Computed values

r2SCAN meta-GGA predicts that CrTcF8 (chromium technetium fluoride) (C2/c, No. 15) has a ρ_calc of 3.98 g/cm3, a decomposition energy (negative if stable) of 96 meV/atom and an atomisation energy per atom of 4.17 eV/atom.

r2SCAN+rVV10 predicts that Na3InCl6 (Cmcm) has a mean atomic volume of 25.9 A^3/atom.

r2SCAN meta-GGA predicts that BaHgIn intermetallic (Imm2, No. 44) has an enthalpy of formation of -0.63 eV/atom.

r2SCAN+U predicts that KFeO2 (P212121) has a site magnetic moment (max.) of 3.68 Bohr magnetons, a saturation magnetic polarisation Js of 0.00 T and an energy by which FM order is favored over the best competing order of -306.6 meV per magnetic atom. As measured, KFeO2 (Pbca) has an ordered moment of 3.91 μB (for Fe, neutron powder diffraction).

r2SCAN meta-GGA predicts that BaAuIn3 (I4mm) has a ρ_calc of 8.09 g/cm3, a decomposition energy (negative if stable) of -30 meV/atom, an atomisation energy per atom of 3.15 eV/atom and a DOS(EF) of 0.39 per eV per atom.

r2SCAN meta-GGA gives MgPdCuAu intermetallic (P4/nmm, No. 129) a ρ_calc of 10.80 g/cm3, a decomposition energy (negative if stable) of 39 meV/atom, an atomisation energy per atom of 3.68 eV/atom and a DOS(EF) of 0.26 per eV per atom.

r2SCAN meta-GGA predicts that BaCaSi2O6 (C2/c) has a magnetization M of 0.00 μB/atom.

DFT (PBE) gives VCO3 (R-3c, No. 167) an enthalpy of formation of -1.52 eV/atom.

HSE06 hybrid DFT gives BaTiN2 (barium titanium nitride) (P4/nmm, No. 129) a magnetization M of 0.00 μB/atom.

r2SCAN meta-GGA predicts that Ba2HfSnO6 (barium hafnium tin oxide) (P4/mmm, No. 123) has a decomposition energy (negative if stable) of 5 meV/atom.

r2SCAN meta-GGA gives YFe6Sn4Ge2 (P6/mmm) an enthalpy of formation of -0.15 eV/atom.

r2SCAN+rVV10 gives VP2O7 (P21, No. 4) a degree of spin polarisation of a current flowing in the best direction of 0.0 %, a largest altermagnetic band splitting of 0.00 eV, an avg. altermagnetic splitting ΔE_avg of 0.000 eV and an energy by which the lowest altermagnetic ordering is favored over its best non-AM competitor of -1.6 meV per magnetic atom.